DFT results

- YScInN3 (Imm2, #44): GGA-PBEsol V/N 12.7 A^3/atom
- BaSnGe3O9 (P-6c2), +3.6% biaxial strain in the (10-10) plane: MACE-MPA-0 (machine-learned potential) V/N 16.5 A^3/atom [measured: unstrained BaSnGe3O9 (P-6c2): volume = 15.04 Å³/atom (diffraction)]
- YAlN2 (P-4m2), Pm order with 67% unlike pairs: GGA-PBE V/N 14.2 A^3/atom
- Mo6PtAl (Pm-3, #200): GGA-PBEsol V/N 15.1 A^3/atom
- Mg3ZnO4 (Pm-3m, #221), at p = 15 GPa: LDA V/N 8.5 A^3/atom
- SnGeTe2 (P2/m, #10), atomic ordering with P4/mmm symmetry: SevenNet-l3i5 (machine-learned potential) V/N 30.2 A^3/atom
- AgAlSSe (R3m): r²SCAN V/N 23.4 A^3/atom
- CuGaSSe (Pmm2, #25), ε_biax = -1% in the (001) plane: GGA-PBE V/N 20.9 A^3/atom